{"formula": "BeZnSe2", "sg": "R3m", "case": "+3% uniaxial strain along [0001]", "xc": "LDA", "computed band gap [eV]": 1.81}
{"formula": "MoGe2 (molybdenum digermanide)", "sg": "Fddd", "expt.": "MoGe2 (phase not stated): band gap = 0 eV (metallic, no gap)", "xc": "PBEsol", "remark": "doubtful: it relaxed to a cell whose proportions differ from the given one's by over 8%", "computed band gap [eV]": 0.00}
{"formula": "zinc-blende aluminum arsenide", "sg": "F-43m", "case": "+1.5% biaxial strain in the (001) plane, other dimensions held", "expt.": "unstrained AlAs (zinc blende, F-43m): band gap = 2.1 eV (photoresponse of surface barrier contact)", "xc": "DD-RSH-CAM", "computed band gap [eV]": 2.08}
{"formula": "ilmenite magnesium metastannate", "expt.": "MgSnO3 (phase not stated): optical gap = 3.38 eV (film, direct allowed, spray-deposited from 1:1 Mg:Sn solution, annealed at 500 C, Tauc plot)", "xc": "HSE06", "computed band gap [eV]": 4.59}